Within HSE06@PBE, a nanosheet of Ga2TeSe (#156) (3 layers) is found to have a calculated lowest direct bandgap of 1.404 eV. Experimentally, GaTe0.5Se0.5 (alloy, monoclinic, C2/m) has a band gap of 1.8 eV (nanostructure, photoluminescence).
bcc Fe (Im-3m) was studied in GGA-PBE, where its volume per atom equals 11.3 Å³ per atom. As measured, Fe (Im-3m) has a volume of 11.64 Å³/atom (10 K, diffraction).
Within GGA-PBEsol, a (001)-oriented Li9Bi2Sb surface (#71) (21.0 Å film) is found to have an ionization potential of 3.95 eV.
TaMoCo6 (#38) was studied in GGA-PBE (remark: doubtful), where its net magnetic moment μ equals 0.23 μB/atom.
Within PET-MAD-S 1.6 (machine-learned potential), neutral Rh on the Cu site (site 1 of 2) in RhPtCu6 (#187) (24-atom cell, from the pure elements) is found to have a defect formation enthalpy ΔH_f of 0.33 eV.
Within PET-OMAD-S (machine-learned potential), the (10-10) surface of wurtzite InN (P63mc) (6.1 Å film) is found to have a specific surface energy of 1.25 J m⁻².
Within MACE-MPA-0 (machine-learned potential), a neutral vacancy on the Y sublattice (site 1 of 2) in Y2ScAlN4 (#10) (32-atom cell, from the pure elements) is found to have a defect formation enthalpy ΔH_f of 5.82 eV.
Within rVV10, Sn2Pb5GeTe2Se6 (#8) (remark: doubtful) is found to have an electron effective mass m* of 0.18 m_0.